Simulation summary

crystal; symmetry; system; functional; remark; result; experiment
In5GaP6; P3m1; (0001) biaxial strain, ε = +2%; rSCAN; -; theoretical band-gap energy 0.65 eV; -
RuNi2Ga; P4/mmm; -; RPA@PBEsol; doubtful: it includes the strain energy of another functional's geometry; heat of formation -0.15 eV/atom; -
Ac2SiI2; P-3m1; +2% biaxial strain in the (0001) plane; rev-vdW-DF2; -; theoretical lowest direct band-gap energy E_dir 0.427 eV; -
TiCo; Pm-3m; -; PBEsol; -; volume per atom 12.6 Å³ per atom; -
cubic PbTiO3; Pm-3m; -; LDA+U; doubtful; electron effective mass 0.71 m_e; -
CaAg2SnTe4; I-42m; -; PBEsol; -; heat of formation -0.39 eV/atom; -
TlAgCdS2; P2/c; -; PET-OMAD-S (machine-learned potential); -; lowest Γ-point phonon frequency excluding acoustic modes (imaginary reported as negative) 18.64 cm^-1; -
ordered Al0.75In0.25SF; P3m1; -; HSE06+BSE; -; "Eb^exc of the direct-exciton ground state 0.617 eV; optical gap (lowest bright exciton) 4.305 eV; 589 nm refractive index with excitonic contributions included 2.081"; -
TaSn3S8; P-3m1; -; HSE06+D3(BJ); doubtful: it includes the strain energy of another functional's geometry; heat of formation -0.71 eV/atom; -
zinc blende MnN; -; -; PBEsol; -; volume per atom 9.3 Å³ per atom; -
Ir3Pt; I4/mmm; -; mBEEF; -; mean density of states in a window of roughly ±0.2 eV centred on EF 1.133 states/eV per atom; -
YSc4Ir5; P4/mmm; (001) biaxial strain, ε = +2.4%; BEEF-vdW; -; volume per atom 17.9 Å³ per atom; -
RhSn2; I4/mcm; +2% biaxial strain in the (001) plane; LAK; -; volume per atom 21.2 Å³ per atom; unstrained RhSn2 (I4/mcm): volume 19.37 Å³/atom (diffraction)
PdAl6; P4/mmm; -; TPSS; -; theoretical band-gap energy 0.00 eV; -
C6H6Cl2N2O; P-1; -; r2SCAN+D3(BJ); doubtful; harmonic mean of the directional hole effective masses 2.852 m_e; -
Rb2GeClBr5; I4mm; -; HSE06; -; volume per atom 33.3 Å³ per atom; -
FeIn3; P42/mnm; -; AM05; -; theoretical lowest direct band-gap energy E_dir 0.360 eV; -
TiCo2Al5; I4/mmm; -; EAM (force field); doubtful: it relaxed to a cell whose proportions differ from the given one's by over 8%; K0 77 GPa; -
Mn5Fe; Amm2; -; PBEsol; -; volume per atom 10.2 Å³ per atom; -
CaH2; P42/mnm; -; HSE06; -; "theoretical lowest direct band-gap energy E_dir 4.097 eV; 50th-percentile optical transition energy 8.102 eV; ΔE relative to P63/mmc 47.74 meV atom⁻¹"; -
Fe2Rh5Pt; I4/mmm; +3% biaxial strain in the (001) plane; optB86b-vdW; -; "mean density of states in a window of roughly ±0.2 eV centred on EF 1.000 states/eV per atom; spin polarization ratio near the Fermi energy 16.83 %; max. atomic spin moment ms 3.081 μ_B"; -
N; R-3c; -; PET-MAD-S 1.6+D3(BJ) (machine-learned potential); -; volume per atom 21.2 Å³ per atom; -
Hf2VS2Se4; P-3m1; uniaxial strain ε = -0.8% along [0001]; r2SCAN+D3(BJ); -; volume per atom 22.5 Å³ per atom; -
Pd7Ni2Sn2Sb; P-3m1; under an applied pressure of 12 GPa; SCAN; -; mean density of states in a window of roughly ±0.4 eV centred on EF 0.465 states/eV per atom; -